formula  space group  case  functional  result  experiment
GeSiO4  Cmmm  -1% biaxial strain in the (001) plane  hybrid DFT (HSE06)  calculated lowest direct band-gap energy E_dir 5.421 eV  -
AlInSi2S6  Cm  +1.2% uniaxial strain along [100]  HISS  calculated lowest direct band-gap energy E_dir 2.871 eV  -
cubic K2LiAlH6  #225  pressurized to 3 GPa  LMBJ  calculated lowest direct band-gap energy E_dir 5.509 eV  -
BS  Fmm2  -  r2SCAN+D3(BJ)  calculated lowest direct band-gap energy E_dir 3.427 eV  -
RbNaH2I4  I222  -  DFT (r2SCAN)  calculated lowest direct band-gap energy E_dir 4.269 eV  -
cubic Mg3NSb  #221  pressurized to 5 GPa  hybrid DFT (HSE06)  calculated lowest direct band-gap energy E_dir 1.577 eV  Mg3NSb (Pm-3m): smallest direct gap = 1.3 eV (film, 295 K, optical absorption onset)
trigonal CaZn3SSe3  #156  -  r2SCAN+D4  calculated lowest direct band-gap energy E_dir 2.011 eV  -
monoclinic SrSn2Br5Cl  #8  using the SrPb2Br5Cl cell parameters  B1WC  calculated lowest direct band-gap energy E_dir 3.689 eV  -
α-zinc diphosphide  #96  ε_biax = +1% in the (001) plane  hybrid DFT (HSE06)  calculated lowest direct band-gap energy E_dir 2.223 eV  unstrained ZnP2 (P41212): smallest direct gap = 2.46 eV (optical spectra)
zincblende beryllium sulphide  #216  ε_[001] = -1%, uniaxial  M06-SX  calculated lowest direct band-gap energy E_dir 7.141 eV; strain-induced change in total energy 0.585 meV atom⁻¹; applied uniaxial stress (σ > 0 for tension) -1.301 GPa  -
La2Mn2O3Te2  I4/mmm  -1.6% biaxial strain in the (100) plane  DFT (r2SCAN)  calculated lowest direct band-gap energy E_dir 1.334 eV  -
monoclinic Mo3S3Se2Te  #8  (001) biaxial strain, ε∥ = +1.5%, ε⊥ = 0  DFT-LDA  calculated lowest direct band-gap energy E_dir 1.168 eV  -
stannite-type CZGS  -  (001) biaxial strain, ε∥ = -1.5%, ε⊥ = 0  hybrid DFT (HSE06)  calculated lowest direct band-gap energy E_dir 1.829 eV; strain-induced change in total energy 4.714 meV atom⁻¹; average of the two in-plane principal stresses (tension taken as positive) -2.755 GPa  unstrained Cu2ZnGeS4 (stannite, I-42m): band gap = 2.25 eV (300 K, direct)
tetragonal Mg5Se2Te3  #119  -  hybrid DFT (HSE06)  calculated lowest direct band-gap energy E_dir 3.049 eV; G_Hill 14.67 GPa; VRH-averaged elastic modulus E 39.34 GPa; stiffness matrix element C11 65.82 GPa; stiffness matrix element C12 24.10 GPa; stiffness matrix element C13 35.49 GPa  -
rhombohedral Lu2OSeF2  #166  (11-20) biaxial strain, ε∥ = +2%, ε⊥ = 0  HSE12+SOC  calculated lowest direct band-gap energy E_dir 3.736 eV  -
Mg3Te2Se  Immm  -  DFT (r2SCAN)  calculated lowest direct band-gap energy E_dir 1.054 eV  -